DFT results

compound & symmetry & case & theory & remark & result & measured \\
\hline
monoclinic Ta$_2$W$_2$Mo$_3$ & C2/m & - & DFT (PBEsol) & - & near-Fermi-level density of states (DOS, window half-width ≈ 0.2 eV) 0.437 states/eV per atom & - \\
rock salt tantalum(IV) carbide & - & - & DFT (PBE) & without LO-TO splitting & highest phonon wavenumber at q = 0 (without LO–TO splitting) 547 cm^-1 & - \\
hexagonal HfTaAlC & P6$_3$mc & - & DFT (r2SCAN) & - & average volume per atom 15 Å³/atom & - \\
cubic triiron aluminide (Fe$_3$Al) & Fm$\bar{3}$m & at 5 GPa & DFT (r2SCAN) & - & total magnetic moment per atom 1.7 μB/atom & Fe3Al (Fm-3m) at ambient pressure: saturation moment per atom = 1.3 μB \\
CsLuF4 & R-3m & - & PET-MAD-S 1.6 (machine-learned potential) & - & ΔH$_f$ -3.9 eV per atom & - \\
cubic KBiSn$_2$O$_6$ & Fm$\bar{3}$m & - & DFT (PBE) & - & ν (Hill average) 0.268; aggregate compressional wave velocity V$_P$ 5.985 km s⁻¹; isotropic aggregate V$_S$ 3.370 km s⁻¹; θ$_D$ from elastic constants 466.3 K & - \\
hexagonal Sc$_2$InGaSe$_6$ & P$\bar{6}$m2 & - & TPSS & - & average volume per atom 26 Å³/atom & - \\
trigonal Al$_3$PAs$_2$ & P3m1 & biaxially strained by +1.5% in the (0001) plane, cell otherwise fixed & DFT (PBEsol) & - & ε$_s$ 11 & - \\
trigonal ordered In$_{0.5}$Ga$_{0.5}$Sb & P3m1 & +5.4% shear deformation between [1$\bar{1}$00] and [0001] & DFT (r2SCAN) & - & strain energy 6.159 meV/atom; shear stress 1.149 GPa & - \\
BaZrO2Se & P4/mmm & at 5 GPa & DFT (PBEsol) & - & volume change -4.291 % & - \\
cubic antiperovskite Ca$_3$NBi & - & - & DFT (PBE) & - & calculated E$_g$ 0.3 eV & - \\
tetragonal Mn$_2$ReCSn & P4/mmm & under biaxial strain of +0.5% in the (001) plane & SCAN & - & near-Fermi-level density of states (DOS, window half-width ≈ 0.2 eV) 0.575 states/eV per atom; spin polarisation in the vicinity of the Fermi level -69.64 %; maximum atom-resolved spin moment 2.841 μ_B & - \\
Sr2Au3Sb3O8 & R32 & - & DFT (PBE) & - & mass per unit volume 8.294 g/cm³; average nearest-neighbor distance 2.258 Å; a 8.900 Å; cell parameter along the c axis 11.03 Å; average distance from the Sr site to its 8 nearest neighbors 2.738 Å & - \\
cubic Ru$_3$Ga & Fm$\bar{3}$m & - & DFT (PBEsol) & - & lowest zone-centre optic mode frequency (negative when imaginary) 182.9 cm^-1 & - \\
trigonal HfTa$_2$N$_3$ & P$\bar{3}$m1 & - & DFT (LDA) & doubtful: it includes the strain energy of another functional's geometry & ΔH$_f$ -1.6 eV per atom & - \\
AlSb & F-43m & - & PET-MAD-S 1.6 (machine-learned potential) & - & average volume per atom 30 Å³/atom & volume = 28.86 Å³/atom (diffraction) \\
rhombohedral TaNbMoP$_3$ & R3 & under biaxial strain of +1.6% in the (10$\bar{1}$0) plane & DFT (PBEsol) & - & near-Fermi-level density of states (DOS, window half-width ≈ 0.2 eV) 0.443 states/eV per atom; strain energy 9.758 meV/atom; mean in-plane stress (negative in compression) 6.646 GPa & - \\
hexagonal ZrMo$_3$N$_4$ & P$\bar{6}$m2 & P3m1 ordering, 6% unlike pairs & PET-MAD-S 1.6 (machine-learned potential) & - & average volume per atom 11 Å³/atom & - \\
BaPbZr2O6 & Cm & - & HSE06@PBE & - & calculated E$_g$ 5.1 eV & - \\
monoclinic Pd$_2$Ni$_2$GeSi$_3$ & Pm & - & DFT (PBE) & - & a 5.475 Å; b 3.447 Å; cell parameter along the c axis 5.963 Å; mass per unit volume 7.189 g/cm³; average nearest-neighbor distance 2.358 Å; ∠(a, c) of the conventional cell 90.43 deg & - \\
BaSrTi2O6 & P4/mmm & +2.4% biaxial strain in the (100) plane & DFT (PBEsol) & - & cell parameter along the c axis 8.054 Å; mass per unit volume 5.498 g/cm³; average nearest-neighbor distance 2.136 Å; minimum first-shell coordination distance d$_{min}$ of Ti 1.939 Å; maximum first-shell Ti–neighbour separation r$_{max}$ 2.054 Å; strain component in the direction normal to (100) -1.444 % & - \\
monoclinic H$_2$CdSiO$_4$ & Pm & - & mBJ & - & hole effective mass (harmonic mean over directions) 1.553 m_0 & - \\
tetragonal Fe$_2$CoAu & P4/mmm & - & EAM (force field) & - & lowest zone-centre optic mode frequency (negative when imaginary) 129.5 cm^-1 & - \\
cubic double perovskite Cs$_2$InBiBr$_6$ & - & - & DFT (PBE) & - & average volume per atom 41 Å³/atom & - \\